| compound | symmetry | system | method | cell volume per atom [Å³/atom] | lab value |
|---|---|---|---|---|---|
| orthorhombic C$_3$Ca$_3$Se | Cmmm, orthorhombic | - | HSE06 | 21.1 | - |
| rhombohedral RbSeTl | R3m, rhombohedral | - | LDA | 34.3 | - |
| triclinic CuHgInSTe$_2$ | P1, triclinic | - | PBEsol | 27.9 | - |
| tetragonal AsHf$_2$PRh$_2$ | P$\bar{4}$m2, tetragonal | - | optB88-vdW | 18.2 | - |
| hexagonal SSeZn$_2$ | P6$_3$mc, hexagonal | - | Stillinger-Weber (force field) | 21.4 | - |
| rhombohedral Cd$_3$Mg$_2$S$_5$ | R3m, rhombohedral | +0.75% biaxial strain parallel to (0001) | AM05 | 24.6 | - |
| rhombohedral Hg$_3$Se$_4$Zn | R3m, rhombohedral | +2% biaxial strain parallel to (11$\bar{2}$0) | Stillinger-Weber (force field) | 27.2 | - |
| rhombohedral AuCaZn$_2$ | R3m, rhombohedral | - | mBEEF | 21.7 | - |
| rhombohedral AsNaTe$_2$ | R$\bar{3}$m, rhombohedral | - | vdW-DF-cx | 29.1 | - |
| tetragonal IrW | P4/mmm, tetragonal | - | LAK | 15.1 | IrW (Pmma): volume = 14.78 Å³/atom (diffraction) |
| tetragonal Ag$_2$AlGd$_2$Y | I4mm, tetragonal | - | PBEsol | 23.2 | - |
| stannite-type CdCu$_2$GeTe$_4$ | - | - | LDA | 27.6 | - |